First-principles data

PET-MAD-S 1.6 (machine-learned potential) run on Ga7Te10 (space group R32), at 6 GPa finished: cell volume per atom = 27.3 Å^3/atom [expt.: Ga7Te10 (R32) at ambient pressure: volume = 31.10 Å³/atom (diffraction)]
SCAN run on B3Ga3N5P (space group P3m1) finished: density of states within about 0.4 eV of the Fermi energy = 0.117 states/eV per atom
HSE06@PBE run on Al4SSe2Te (space group P3m1) finished: calculated minimum direct energy gap = 1.961 eV
MEAM (force field) run on CoMn3Ni4 (space group Cmmm) (remark: doubtful: it relaxed to a cell whose proportions differ from the given one's by over 8%) finished: cell volume per atom = 11.5 Å^3/atom
DFT-LDA run on zinc-blende Si0.5Sn0.5 finished: cell volume per atom = 25.9 Å^3/atom
PET-OMat-S (machine-learned potential) run on PdVGeSi (space group Pm) (remark: without LO-TO splitting) finished: highest-frequency Γ mode without LO–TO splitting = 383 cm-1
DFT-LDA run on I3PbTl (space group Pm-3m), pressurized to 2 GPa finished: cell volume per atom = 41.2 Å^3/atom [expt.: I3PbTl (Cmcm) at ambient pressure: volume = 40.81 Å³/atom (diffraction)]
TPSS run on Co2CuNi (space group I4/mmm) finished: density of states within about 0.2 eV of the Fermi energy = 1.049 states/eV per atom, Fermi-surface average of v_F = 2.839 10⁵ m/s, spin polarization near the Fermi level = -70.64 %, maximum local spin moment = 1.673 μ_B
HSE06@PBE run on AlGa2N4Y (space group P3m1) finished: calculated band gap = 3.07 eV
r2SCAN+D4 run on In2GaPSb2 (space group P3m1) finished: calculated band gap = 0.00 eV
GGA-PBE run on FeKSe2 (space group C2/c), -1.5% equibiaxial strain in (001) (remark: not the ground state) finished: density of states within about 0.2 eV of the Fermi energy = 0.435 states/eV per atom, spin polarization near the Fermi level = 46.07 %, maximum local spin moment = 2.448 μ_B, strain energy E_s = 1.496 meV/atom, mean in-plane normal stress in the tension-positive convention = -0.529 GPa [expt.: unstrained FeKSe2 (C2/c): ordered moment = 3 μB (powder, for Fe, neutron diffraction)]
r²SCAN run on C3NbTaW (space group Imm2) finished: calculated band gap = 0.00 eV